Calculated properties

[r2SCAN] NbTi5C6 [P2/m, No. 10], N replacing C (site 2 of 4), 1 in 24: a = 5.328 Å, b-axis length = 3.079 Å, length of lattice vector c = 7.534 Å, average nearest-neighbor distance at the 6-coordinate dopant site = 2.164 Å, atomic volume change ΔΩ/Ω_0 = -0.289 %
[PBEsol] ScPtSn, (10-10) film, about 8 Å thick: a = 4.498 Å, b-axis length = 6.670 Å, average distance from each atom to its closest neighbor = 2.693 Å, vertical distance between the top and bottom atoms = 6.763 Å
[r2SCAN] ZrSnSe4, Hf substituting for Zr in a sheet, 1 in 4: a = 6.612 Å, b-axis length = 7.715 Å, vertical distance between the top and bottom atoms = 3.176 Å, average nearest-neighbor distance at the 6-coordinate dopant site = 2.685 Å, areal strain based on area per atom = -0.313 %
[PBEsol] Cu2FeSnS4 [I-42m] (remark: not the ground state): a = 5.383 Å, length of lattice vector c = 10.49 Å, ρ = 4.696 g cm⁻³, average distance from each atom to its closest neighbor = 2.279 Å, shortest interatomic distance = 2.241 Å [experiment: a = 5.46, c = 10.725 Å (tetragonal zincblende superstructure), density = 4.47 g/cm³ (stannite, from X-ray cell)]
[r2SCAN] Sr7H12Br2 [P-6, No. 174], I replacing Br (15-fold site), 1 in 6: a = 10.08 Å, length of lattice vector c = 4.020 Å, average nearest-neighbor distance at the 15-coordinate dopant site = 3.327 Å, atomic volume change ΔΩ/Ω_0 = 1.055 %
[r²SCAN+D3(BJ)] TaNb2WS8 [R3m, No. 160], Cl replacing S (site 5 of 8), 1 in 24: a = 3.286 Å, length of lattice vector c = 72.93 Å, average nearest-neighbor distance at the 3-coordinate dopant site = 2.537 Å, atomic volume change ΔΩ/Ω_0 = -0.049 %
[PBEsol] K2AgAuZrS4 [C222, No. 21]: a = 5.872 Å, b-axis length = 12.95 Å, length of lattice vector c = 5.954 Å, ρ = 4.422 g cm⁻³, average distance from each atom to its closest neighbor = 2.659 Å, average distance between Ag and its 4 nearest neighbours = 2.547 Å
[r2SCAN] SrCu2O2 [I41/amd]: a = 5.457 Å, length of lattice vector c = 9.843 Å [experiment: a = 5.48, c = 9.82 Å]